formula & symmetry & system & method & remark & result & lab value \\
\hline
hexagonal VB$_2$ & - & -2.4% biaxial strain in the (0001) plane, other dimensions held & DFT-PBEsol & without LO-TO splitting & highest zone-center phonon 1040 cm-1 & - \\
MgNi2TaO6 & R3 & - & CHGNet 0.3.0 (machine-learned potential) & - & shear modulus (Hill average) 38.43 GPa; Young's modulus (Hill average) 102.3 GPa; elastic constant C11 169.2 GPa; elastic constant C12 81.79 GPa; elastic constant C13 68.18 GPa; elastic constant C33 138.8 GPa & - \\
cubic La$_2$AgPb & Fm$\bar{3}$m, #225 & - & DFT-PBEsol & - & lowest optical phonon at the zone centre (negative if imaginary) 53.14 cm⁻¹ & - \\
KNa2YCl6 & R3 & +1.5% biaxial strain in the (0001) plane & DFT-HSE06 & - & lattice constant a 7.261 Å; lattice constant c 19.24 Å; density 2.192 g/cm³; mean distance to the nearest neighbour 2.728 Å; shortest distance from Y to its first shell of neighbours 2.651 Å; longest distance from Y to its first shell of neighbours 2.654 Å & - \\
monoclinic Ir$_3$Sn$_4$ & C2/m, #12 & -3.6% uniaxial strain along [100] & DFT (LDA) & - & density of states within about 0.2 eV of the Fermi level 0.539 states/eV per atom & - \\
tetragonal Pd$_9$Ni$_2$Au & P4/mmm, #123 & at 6 GPa & mBEEF & - & calculated band gap 0.0 eV & - \\
monoclinic Ca$_3$MgMo$_4$O$_{16}$ & C2, #5 & - & TASK & - & calculated band gap 3.4 eV & - \\
Ba5Cd & C2/m & - & PET-OMat-S (machine-learned potential) & - & shear modulus (Hill average) 5.93 GPa; Young's modulus (Hill average) 14.93 GPa; Poisson's ratio (Hill average) 0.260; longitudinal speed of sound in a polycrystal 2.137 km/s; transverse speed of sound in a polycrystal 1.218 km/s; elastic Debye temperature 105.7 K & - \\
LiCoN & Pmn21 & +1.5% biaxial strain in the (010) plane & DFT-PBEsol & - & volume 9 Å³/atom & - \\
Cu6MgGe & Amm2 & - & DFT (LDA) & doubtful: it includes the strain energy of another functional's geometry & formation energy 0.0 eV/atom & - \\
VAs2 & I4/mmm & - & DFT-HSE06 & - & bulk modulus 142 GPa & - \\
rhombohedral Ru$_3$Co$_2$Al$_5$ & R$\bar{3}$m, #166 & at 6 GPa & DFT-r2SCAN & - & density of states within about 0.2 eV of the Fermi level 0.537 states/eV per atom & - \\
orthorhombic Cs$_2$Ca$_2$H$_2$Cl$_3$F & Cmcm, #63 & - & DFT-r2SCAN & - & energy relative to the Fmmm order -1.942 meV/atom & - \\
tetragonal W$_5$Ta & P4/mmm, #123 & +1% biaxial strain in the (001) plane & DFT-PBEsol & - & density of states within about 0.2 eV of the Fermi level 0.397 states/eV per atom; energy relative to the unstrained cell 4.967 meV/atom; mean in-plane stress, positive in tension 5.132 GPa & - \\
rhombohedral LaCoSbS & R$\bar{3}$m, #166 & - & DFT-PBEsol & - & formation energy -0.9 eV/atom & - \\
orthorhombic BaPbSn$_2$O$_6$ & Amm2, #38 & +0.5% biaxial strain in the (001) plane & DFT-r2SCAN & - & calculated smallest direct gap 1.963 eV & - \\
cubic WIrCu$_4$ & F$\bar{4}$3m, #216 & - & DFT-r2SCAN & - & volume 12 Å³/atom & - \\
rhombohedral CaRuPb$_2$O$_6$ & R3, #146 & R3 order with 71% unlike pairs & DFT-PBEsol & - & density of states within about 0.4 eV of the Fermi level 0.355 states/eV per atom; spin polarisation near the Fermi level 33.77 %; largest spin moment on one atom 1.154 μB; energy relative to the R-3 order with 57% unlike pairs 64.58 meV/atom & - \\
orthorhombic CuGaO$_2$ & Pna2$_1$, #33 & -2.4% uniaxial strain along [001] & DFT-PBEsol & - & calculated band gap 0.2 eV & CuGaO2 (Pna21): optical gap 1.47 eV (at an unstated temperature, by diffuse reflectance, on a powder) \\
rhombohedral InGeTe$_3$ & R$\bar{3}$, #148 & -4.5% biaxial strain in the (0001) plane, other dimensions held & PET-MAD-S 1.6+D3(BJ) (machine-learned potential) & - & energy relative to the unstrained cell 40.85 meV/atom; mean in-plane stress, positive in tension -5.146 GPa & - \\
monoclinic RbZn$_2$I$_5$ & C2, #5 & - & DFT-HSE06 & - & density 3.984 g/cm³; mean distance to the nearest neighbour 2.752 Å; lattice constant a 13.07 Å; lattice constant b 6.284 Å; lattice constant c 8.672 Å; β of the conventional cell 95.34 ° & - \\
trigonal NiTi & P31m, #157 & +1% uniaxial strain along [0001] & DFT-r2SCAN & doubtful: the average over energy may be far from the value at the Fermi level itself, and can even change the other way & density of states within about 0.4 eV of the Fermi level 0.916 states/eV per atom & - \\
rhombohedral PbReF$_6$ & R$\bar{3}$m, #166 & - & DFT-HSE06 & - & magnetic moment 0.4 μB/atom & - \\
cubic YB$_6$ & Pm$\bar{3}$m, #221 & +1% biaxial strain in the (110) plane & PET-OMat-S (machine-learned potential) & - & energy relative to the unstrained cell 1.635 meV/atom; mean in-plane stress, positive in tension 2.654 GPa & - \\